Simulation summary

When Pd4PtAu3 in I4/mmm is calculated with DFT (r2SCAN), the elastic shear modulus is 44.7 GPa, the E is 124 GPa, the Poisson's ratio is 0.39, the density is 15.8 g/cc, the B is 181 GPa and the universal anisotropy factor AU is 1.3.
We ran GW (G0W0@r2SCAN) on Co2P2O7 in P-1 and found that its computed smallest valence-to-conduction band separation at the same k-point is 4.83 eV, its computed Eg^SOC is 4.77 eV, its QP weight at the VBM is 0.72 and its Z_CBM is 0.71.
We ran r2SCAN+rVV10 on K3Pr2ErTe6 in C2/m and found that its me* is 0.50 m_e.
We ran r2SCAN+SOC on MnCoRhSb in F-43m and found that its spin contribution to the magnetization is 1.19 T. When MnCoRhSb (alloy, F-43m) is measured, the saturation moment per atom is 1.375 μB (5 K, SQUID magnetometry).